DFT results

Crystal & Symmetry & Case & experiment & Method & Remark & Result \\
\hline
Ni3Co3Li2C2 & #115 & - & - & DFT-PBEsol & - & density of states within about 0.2 eV of the Fermi energy 0.739 states/eV per atom; spin polarization ratio near the Fermi energy -58.67 %; highest spin moment of any atom 0.440 μ_B \\
1T-PtSe2 & P-3m1 & -3% uniaxial strain along [1-100] & - & r2SCAN+rVV10 & doubtful: it relaxed to a cell whose proportions differ from the given one's by over 8% & density of states within about 0.2 eV of the Fermi energy 0.063 states/eV per atom; ΔE vs. the undeformed cell 7.211 meV/atom; uniaxial normal stress (compression negative) -3.516 GPa \\
Ni6PdMn & #123 & - & - & DFT-PBE & - & density of states within about 0.2 eV of the Fermi energy 1.417 states/eV per atom; spin polarization ratio near the Fermi energy -50.70 %; highest spin moment of any atom 3.213 μ_B \\
Ni3TaGeSi3 & #6 & - & - & DFT-r2SCAN & - & density of states within about 0.2 eV of the Fermi energy 0.406 states/eV per atom \\
ZrSi & Cmmm & - & - & rSCAN & - & density of states within about 0.2 eV of the Fermi energy 0.396 states/eV per atom \\
simple cubic bismuth & - & - & - & DFT-PBEsol & - & density of states within about 0.2 eV of the Fermi energy 0.543 states/eV per atom; mean carrier speed at the Fermi energy 17.36 10⁵ m/s \\
SnCoAg2 & #225 & - & - & DFT (LDA) & - & density of states within about 0.2 eV of the Fermi energy 1.028 states/eV per atom; mean carrier speed at the Fermi energy 3.111 10⁵ m/s; spin polarization ratio near the Fermi energy -57.37 %; highest spin moment of any atom 0.994 μ_B \\
lanthanum ferrite (LaFeO3) & #221 & lattice parameters set to SrFeO3 values & unstrained LaFeO3 (orthorhombic perovskite, Pnma): ordered moment = 4.6 μB (for Fe) & DFT-PBEsol & - & density of states within about 0.2 eV of the Fermi energy 0.484 states/eV per atom; spin polarization ratio near the Fermi energy -64.69 %; highest spin moment of any atom 2.363 μ_B \\
AlBP2 & #164 & - & - & PBE+D3(BJ) & - & density of states within about 0.2 eV of the Fermi energy 0.299 states/eV per atom \\
B2 nitinol & - & at p = 9 GPa & - & DFT-PBE & - & density of states within about 0.2 eV of the Fermi energy 1.352 states/eV per atom; mean carrier speed at the Fermi energy 3.497 10⁵ m/s \\
NbN & P63mc & at 6 GPa & - & DFT-PBE & - & density of states within about 0.2 eV of the Fermi energy 0.299 states/eV per atom; mean carrier speed at the Fermi energy 3.300 10⁵ m/s \\
Al3Ag2Co & #156 & uniaxial strain ∥ [1-100]: -3% & - & DFT-PBEsol & - & density of states within about 0.2 eV of the Fermi energy 0.501 states/eV per atom; spin polarization ratio near the Fermi energy -18.31 %; highest spin moment of any atom 0.518 μ_B \\
ReMoS3Se & #156 & (0001) plane strained biaxially by +1.5% & - & PBE+D3(BJ) & - & density of states within about 0.2 eV of the Fermi energy 0.477 states/eV per atom; ΔE vs. the undeformed cell 4.348 meV/atom; average of the two in-plane principal stresses (tension taken as positive) 2.617 GPa \\
Ge3C2 & Imm2 & at 8 GPa & - & DFT (LDA) & - & density of states within about 0.2 eV of the Fermi energy 0.129 states/eV per atom \\
C54 titanium disilicide & - & uniaxial strain ∥ [010]: +2.25% & - & TPSS & - & density of states within about 0.2 eV of the Fermi energy 0.365 states/eV per atom \\
Ga4SbN3 & #215 & lattice parameters set to Ga4AsN3 values & - & DFT (LDA) & - & density of states within about 0.2 eV of the Fermi energy 0.267 states/eV per atom \\